TiGaBr6 (R-3); PBEsol+DMFT; largest lasting moment of a d shell in the paramagnet: 0.339 μB; largest instantaneous moment of a d shell: 1.449 μB; mass enhancement of the quasiparticles: 1.317
Ba2PdO3 (Immm); DFT (PBEsol); energy of formation: -2.00 eV/atom
BiIn2TiTe6 (Cm); DFT (LDA); density of states within about 0.2 eV of the Fermi level: 0.497 states/eV per atom
Bi6S2Te7 (C2/m); rev-vdW-DF2; volume: 33.0 Å³/atom
MgZnHg2Te4 (I-42m); MACE-MPA-0 (machine-learned potential); volume: 34.6 Å³/atom
P (Fmmm), at 3 GPa; rev-vdW-DF2; volume: 14.5 Å³/atom; vs measured: P (Cmce) at ambient pressure: volume = 19.03 Å³/atom (293 K, diffraction)
Nb3VTe8 (P-6m2); DFT (LDA); calculated band gap: 0.00 eV
TiAu2 (I4/mmm); MACE-MPA-0 (machine-learned potential); volume: 17.2 Å³/atom; vs measured: volume = 16.74 Å³/atom (diffraction)